SCAN run on Cd₄ZnO₅ (R3m), under 4 GPa (remark: doubtful: the gap is so narrow that the bands may be crossed or inverted) finished: calculated smallest valence-to-conduction band gap at the same k-point = 0.026 eV; vs lab value: Cd0.8Zn0.2O (alloy, Fm-3m): optical gap 2.52 eV (film, Optical gap)
DFT (PBEsol) run on As₂InSe₄Cl (C2/m) finished: frequency of the lowest Γ-point optical mode (negative values denote imaginary frequencies) = -45.82 1/cm
hybrid DFT (HSE06) run on RuIn₃ (P4₂/mnm), biaxial ε_∥ = +2%, (110) plane finished: length of lattice vector a = 7.036 Å, lattice parameter c = 7.411 Å, ρ_calc = 8.071 g/cc, average distance from each atom to its closest neighbor = 2.685 Å, minimum first-shell distance around Ru = 2.626 Å, longest Ru bond length in the first coordination shell = 3.147 Å; vs lab value: unstrained RuIn3 (P42/mnm): a = 7.003, c = 7.247 Å (diffraction)
rVV10 run on CsCoS₂ (R3m) finished: E_f = -0.71 eV atom⁻¹
DFT (LDA) run on CoNiMn2 (P-6m2), on the lattice of CoNiPt2 finished: electronic density of states near the Fermi level (within about 0.2 eV) = 1.411 states/eV per atom, electron spin polarization in an energy window around E_F = -45.08 %, maximum local spin moment = 3.378 μ_B
SCAN run on Rb2ReCl6 (Fm-3m) finished: volume = 27.1 A^3/atom
LDA (VWN) run on Fe5CoAl2 (Pbam) finished: electronic density of states near the Fermi level (within about 0.4 eV) = 0.847 states/eV per atom, electron spin polarization in an energy window around E_F = -39.49 %, maximum local spin moment = 2.511 μ_B
DFT (PBEsol) run on LiNbPt2 (P4/mmm) finished: E_f = -0.63 eV atom⁻¹
HSEsol run on TaVO4 (Pmc21) finished: volume = 12.0 A^3/atom
rVV10 run on PS (C2/m) finished: ρ_calc = 2.292 g/cc, average distance from each atom to its closest neighbor = 2.190 Å, length of lattice vector a = 12.58 Å, lattice parameter b = 3.208 Å, lattice parameter c = 4.615 Å, β (conventional cell) = 101.1 degrees; vs lab value: PS (α, C2/c): density 2.22 g/cm³ (290 K, monoclinic)
DFT (r2SCAN) run on SbGaO₃ (Pnma) finished: absorption edge at α = 10 μm⁻¹ = 3.078 eV, reflectance R at λ = 589 nm = 20.77 %, index of refraction at 589 nm = 2.675, extinction coefficient at 589 nm = 0.000, index of refraction at 193 nm = 2.356, extinction coefficient at 193 nm = 1.649
SevenNet-l3i5 (machine-learned potential) run on Cs₂SiF₆ (Fm3̄m) finished: volume = 20.7 A^3/atom; vs lab value: volume 19.52 Å³/atom (diffraction)
WC run on In₃Ga₃P₅As (P3m1) finished: m_h* (harmonic average over directions) = 0.127 m₀
DFT (PBEsol) run on Na₂CoNiO₄ (C2/m), [100]–[010] shear strain: +3.6% finished: electronic density of states near the Fermi level (within about 0.2 eV) = 0.345 states/eV per atom, electron spin polarization in an energy window around E_F = 98.76 %, maximum local spin moment = 0.808 μ_B, total energy per atom referenced to zero strain = 2.587 meV/atom, shearing stress = 2.474 GPa
DFT (LDA) run on OsCl₂F₆ (R3̄) (remark: doubtful: it includes the strain energy of another functional's geometry) finished: E_f = -1.54 eV atom⁻¹
DFT (r2SCAN) run on RhCuO₃ (C2/m) finished: average distance from the Rh site to its 6 nearest neighbors = 1.978 Å
DFT (r2SCAN) run on Ni₅LiP (P4/mmm) finished: calculated energy gap = 0.00 eV
DFT (PBEsol) run on FeCo₃ (P4/mmm), same cell size and shape as FeRu₃ finished: electronic density of states near the Fermi level (within about 0.4 eV) = 1.745 states/eV per atom, electron spin polarization in an energy window around E_F = -33.78 %, maximum local spin moment = 2.767 μ_B, magnetocrystalline anisotropy energy density (positive for an easy axis) = -1.021 MJ/m³, orbital moment of the most magnetic element = 0.088 μ_B
SevenNet-0 (machine-learned potential) run on CeLaCd₃Pb₃ (P4̄m2) finished: second-order elastic constant C44 = 22.48 GPa, VRH Poisson's ratio = 0.358, speed of sound (longitudinal, polycrystalline) = 2.852 km s⁻¹, shear sound speed (polycrystalline) = 1.342 km s⁻¹, Debye temperature (elastic) = 147.9 K
rVV10 run on AsOF (Cc), under 4 GPa (remark: doubtful) finished: conduction-band effective mass = 0.70 m₀
DFT (r2SCAN) run on Mg₃Be₄S₃Te₄ (R3m) finished: E_f = -0.83 eV atom⁻¹
HSEsol run on BaRhSO6 (P312), +2.25% shear strain between [0001] and [11-20] finished: maximum local spin moment = 0.633 μ_B
PBEsol+SOC run on K₂ZrF₆ (P6̄2m) finished: conduction-band effective mass = 2.57 m₀
DFT (PBEsol) run on Au2Cu3NiGa2 (Amm2) finished: Debye temperature (elastic) = 239.9 K
hybrid DFT (HSE06) run on wakefieldite (YVO₄), +2% (100) biaxial strain, out-of-plane dimension fixed finished: conduction-band effective mass = 1.11 m₀
LAK run on MgWCo₄Ga₂ (P4/mmm) finished: electronic density of states near the Fermi level (within about 0.2 eV) = 0.509 states/eV per atom, electron spin polarization in an energy window around E_F = -8.51 %, maximum local spin moment = 0.969 μ_B
r2SCAN+D3(BJ) run on C₂H₁₂F₆N₆Ti (C2/m), under 2 GPa finished: frequency of the lowest Γ-point optical mode (negative values denote imaginary frequencies) = 55.14 1/cm
GW (G0W0 from HSE06) run on Na₂La₂NCl₅ (I4/mmm) finished: calculated energy gap = 0.56 eV
rev-vdW-DF2 run on Bi₃InTe₆ (R3m) finished: E_f = -0.23 eV atom⁻¹
DFT (PBEsol) run on Pb₂CuWO₆ (C2/m) finished: E_f = -1.47 eV atom⁻¹
PET-OMAD-S+D3(BJ) (machine-learned potential) run on Y₃LuS₄Te₂ (P1), C2 configuration finished: volume = 27.3 A^3/atom
rMS-RPBEl run on HfNbZr2Ti4As4 (Amm2) finished: electronic density of states near the Fermi level (within about 0.4 eV) = 0.599 states/eV per atom